tetragonal Y<sub>2</sub>CoAl (P4/mmm)
functional: BEEF-vdW
density of states within about 0.4 eV of the Fermi level: 0.584 states/eV per atom
spin polarisation near the Fermi level: 8.89 %
largest spin moment on one atom: 1.152 μB

rhombohedral KAgF<sub>6</sub> (R-3m)
functional: mBEEF
remark: doubtful
electron effective mass: 3.29 electron masses

orthorhombic chromium antimony triselenide (Pnma), substitutional Ni on the Cr site, substituted fraction x = 1/8
functional: LDA
calculated gap between filled and empty levels: 0.000 eV

trigonal CaMgCu<sub>2</sub>P<sub>2</sub> (P-3m1), (11-20) surface plane, film thickness 3.9 Å
functional: LDA
ionization energy: 4.33 eV

tetragonal Ni<sub>4</sub>Cu<sub>3</sub>Al (I4/mmm), (100) surface plane, film thickness 9.0 Å
functional: PBEsol
surface energy: 2.26 J/m²

PdCu6Zn (P-6m2), Mn substituting for Pd, 1 in 6
functional: r2SCAN
density of states within about 0.4 eV of the Fermi level: 0.313 states/eV per atom
spin polarisation near the Fermi level: -1.07 %
net spin moment of the cell: 4.286 μB
largest spin moment on one atom: 4.022 μB

hexagonal ThCd<sub>2</sub> (P6/mmm), (11-20) surface plane, film thickness 12.5 Å
functional: HSE06
calculated band gap: 0.00 eV

monoclinic MoReS<sub>3</sub>Se (Cm), isolated sheet, 2-layer slab
functional: rVV10
density of states within about 0.2 eV of the Fermi level: 0.522 states/eV per atom

2H-molybdenum ditelluride (P6<sub>3</sub>/mmc)
functional: HSE06
calculated widest gap near the Fermi level: 1.190 eV
calculated gap between filled and empty levels: 1.190 eV
expt.: band gap = 0.88 eV (2H, 300 K, infrared measurement at ambient conditions)

monoclinic Zn<sub>3</sub>SSe<sub>2</sub> (Cc), substitutional Cl on the S site, substituted fraction x = 1/6
functional: PBEsol
remark: doubtful
substitution energy: 1.64 eV

wurtzite magnesium selenide (P6<sub>3</sub>mc), substitutional I on the Se site, substituted fraction x = 1/36
functional: MACE-MPA-0 (machine-learned potential)
substitution energy: 1.02 eV

rhombohedral Si<sub>6</sub>C (R3m), substitutional Ge on the C site (site 1 of 2), substituted fraction x = 1/8
functional: PBEsol
substitution energy: -2.02 eV

LiO2Cl (P42/ncm), sheet, 1 layer
functional: HSE12s
electron affinity: 0.69 eV

high-pressure orthorhombic iron tetraphosphide, (110) surface plane, film thickness 8.9 Å
functional: r2SCAN+rVV10
surface energy: 1.55 J/m²

hexagonal Sr<sub>3</sub>CoC<sub>3</sub>N<sub>3</sub> (P6<sub>3</sub>/m), (0001) surface plane, film thickness 10.7 Å
functional: r2SCAN+rVV10
ionization energy: 2.24 eV

Ta2Nb4CN5 (C2/m), (100) surface, 11.3 Å film
functional: HSE06
calculated band gap: 0.00 eV

tetragonal Y<sub>5</sub>Au<sub>4</sub>Al (P4/mmm), (101) surface plane, film thickness 13.9 Å
functional: r2SCAN
surface energy: 1.38 J/m²

Mg3Y3RhPd2 (P-62m), (10-10) surface, 12.6 Å film
functional: HSE06
calculated band gap: 0.00 eV

Au5Ag5Sn2 (C2/m)
functional: r2SCAN
lattice constant a: 12.93 Å
lattice constant b: 4.143 Å
lattice constant c: 9.318 Å

CoC4N2H4Cl2, neutral N-on-C antisite in a sheet, 26-atom cell, from the pure elements
functional: r2SCAN+rVV10
remark: doubtful: the reference from which the result counts may be unsound
formation energy: 0.78 eV

Ag2CO3 (P-6)
functional: DD-r2SCANH
calculated widest gap near the Fermi level: 2.873 eV
calculated gap between filled and empty levels: 2.873 eV
expt.: Ag2CO3 (monoclinic, P21/m): band gap = 2.5 eV

LaIr2PdAl4 (R-3m), (10-10) surface, 6.1 Å film
functional: PBEsol
surface energy: 1.73 J/m²

rock salt strontium sulphide (Fm-3m), (110) surface plane, film thickness 10.6 Å
functional: HISS
ionization energy: 4.90 eV

tetragonal BaAu<sub>3</sub>Ge (P4/nmm)
functional: HSE06
bulk modulus: 70 GPa